DFT results

Compound; Symmetry; Case; Theory; Remark; Highest optical phonon frequency at Γ [1/cm]; experimental value
In2GaAlP4; P3m1; -; r2SCAN; without LO-TO splitting; 439; -
cubic indium mononitride; -; -1.5% biaxial strain in the (110) plane; GFN1-xTB (tight binding); without LO-TO splitting; 434; InN (F-43m): highest zone-centre phonon = 457 cm⁻¹ (film, Raman scattering)
Ca2Ta2O7; Fd-3m; -; r2SCAN; without LO-TO splitting; 911; -
Ba3Al2MoO9; P-3m1; at 2 GPa; HSE06; without LO-TO splitting; 776; -
chalcopyrite CuAlS2; I-42d; -; LDA; without LO-TO splitting; 445; highest zone-centre phonon = 446 cm⁻¹ (single crystal, 300 K, Raman scattering)
bismuth orthophosphate (BiPO4); Cmcm; -; r2SCAN+D3(BJ); without LO-TO splitting; 1057; BiPO4 (P21/c): highest zone-centre phonon = 1076 cm⁻¹ (FTIR of powder)
La3RuZn2; P4/mmm; -2.4% biaxial strain in the (001) plane, other dimensions held; HISS; without LO-TO splitting; 150; -
NbRuCu4; F-43m; -; PBEsol; without LO-TO splitting; 401; -
ScGaAl2N4; P3m1; -1% uniaxial strain along [0001]; PBEsol; without LO-TO splitting; 763; -
KNa2VO4; I-42m; at 5 GPa; PET-MAD-S 1.6 (machine-learned potential); without LO-TO splitting; 846; -
CdGeAsSb; Cc; +2% biaxial strain in the (100) plane, other dimensions held; PBEsol; without LO-TO splitting; 233; -
bismuth oxysulphide (Bi2O2S); Pnnm; +1% uniaxial strain along [001]; PET-MAD-S 1.6 (machine-learned potential); without LO-TO splitting; 534; -
MgAg2GeO4; I-4; -; PBEsol; without LO-TO splitting; 737; -
ordered PtS1.5Se0.5; Pm; on the lattice of Sn2S3Se; rVV10; without LO-TO splitting; 293; -
SrCaIr4Ge4; Cmmm; +1.5% biaxial strain in the (001) plane, other dimensions held; PET-OMat-S (machine-learned potential); without LO-TO splitting; 240; -
BaSeSO6; R3; +1.6% biaxial strain in the (0001) plane, other dimensions held; HSE06+D3; "doubtful: a control may not isolate what it is meant to, or may not be quite as described; without LO-TO splitting"; 1261; -
Ti8Pd; I4/mmm; -; PBEsol; without LO-TO splitting; 263; -
In2ZnSnN4; Pm; -; MACE-MPA-0+D3(BJ) (machine-learned potential); without LO-TO splitting; 608; -
ordered Cd0.75Zn0.25S; P-43m; -; PBEsol; without LO-TO splitting; 298; -
Cu2TiSe3; C2/m; -; PET-OMat-S (machine-learned potential); without LO-TO splitting; 306; -
Al2Se2Te; I41md; -; r2SCAN; without LO-TO splitting; 432; -
NaRbBi2O4; C2; -; r2SCAN; without LO-TO splitting; 557; -
Ba2TaNO3; Cmcm; -; PBEsol; without LO-TO splitting; 922; -
Y2SSe2; R-3m; -; HSE06+D3; without LO-TO splitting; 266; -